r2SCAN+rVV10 gives a sheet of BiSbSe3 (space group R3m) (2 layers) (remark: doubtful) a VBM depth below vacuum of 5.62 eV.

DFT-r2SCAN gives the (101) surface of Sc2BiO4Br (space group P4/mmm, tetragonal) (10.8 Å film) a VBM depth below vacuum of 5.74 eV.

DFT-PBE gives the (11-20) surface of InBNP (space group P3m1, trigonal) (8.4 Å film) a VBM depth below vacuum of 4.83 eV.

DFT (LDA) gives the (11-20) surface of Ga2PAs (space group R3m) (7.8 Å film) a VBM depth below vacuum of 5.30 eV.

DFT-r2SCAN gives a 2D form of Sb4Se5S a VBM depth below vacuum of 5.89 eV.

PBE+D3(BJ) predicts that a 2D form of Bi4TeS5 has a VBM depth below vacuum of 6.30 eV.

DFT-r2SCAN predicts that a 2D form of CdCl2 (space group R-3m, rhombohedral) (2 layers) has a VBM depth below vacuum of 8.35 eV.

PBEsol+D3 gives the (100) surface of KH2N (space group P42/ncm) (5.0 Å film) a VBM depth below vacuum of 3.34 eV.

DFT (LDA) predicts that the (11-20) surface of MgZnO2 (space group P3m1) (6.5 Å film) has a VBM depth below vacuum of 6.07 eV.

HSE06@PBE predicts that the (11-20) surface of CdZnS2 (space group P3m1, trigonal) (7.9 Å film) has a VBM depth below vacuum of 6.90 eV.

DFT-HSE06 gives a sheet of ZrSnS4 a VBM depth below vacuum of 7.16 eV.

HSE06@PBE predicts that the (10-10) surface of K2PtF6 (space group P-3m1, trigonal) (20.4 Å film) has a VBM depth below vacuum of 7.40 eV.

r2SCAN+D3(BJ)-ATM gives the (010) surface of InGaN2 (space group Cm) (8.4 Å film) a VBM depth below vacuum of 5.65 eV.

HSE06@PBE gives the (0001) surface of β-Ge3N4 (space group P6_3/m, hexagonal) (4.6 Å film) a VBM depth below vacuum of 6.91 eV.

DFT-r2SCAN predicts that the (100) surface of Bi2Se3 (space group Pnma, orthorhombic) (17.5 Å film) has a VBM depth below vacuum of 5.39 eV.

DFT (LDA) predicts that the (100) surface of Zn5S3SeTe (space group Imm2) (5.9 Å film) has a VBM depth below vacuum of 5.19 eV.

DFT-PBEsol predicts that the (11-20) surface of In2Ga3As4Sb (space group R3m) (4.2 Å film) has a VBM depth below vacuum of 5.12 eV.

DFT-PBEsol predicts that the (001) surface of TiO2 (space group Pnma, orthorhombic) (18.0 Å film) has a VBM depth below vacuum of 6.64 eV. Experimentally, TiO2 (P42/mnm) has an ionisation energy of 7.36 eV (single crystal, (001) face, photoelectron spectroscopy).

SCAN gives the (11-20) surface of Cd5STe4 (space group R3m, rhombohedral) (6.9 Å film) a VBM depth below vacuum of 5.61 eV.

DFT-PBEsol gives the (001) surface of rutile HfO2 (4.8 Å film) a VBM depth below vacuum of 4.74 eV.

HSE03 gives the (110) surface of TlPbI3 (space group Cmcm, orthorhombic) (13.1 Å film) a VBM depth below vacuum of 6.38 eV.

DFT (LDA) predicts that the (11-20) surface of Zn2SeTe (space group R3m, rhombohedral) (4.2 Å film) has a VBM depth below vacuum of 5.62 eV.

DFT-PBE predicts that the (100) surface of AlGaN2 (space group P-4m2) (4.7 Å film) has a VBM depth below vacuum of 5.26 eV.

DFT-PBE predicts that the (100) surface of Sr2HfSnO6 (space group I4/m, tetragonal) (5.8 Å film) has a VBM depth below vacuum of 5.36 eV.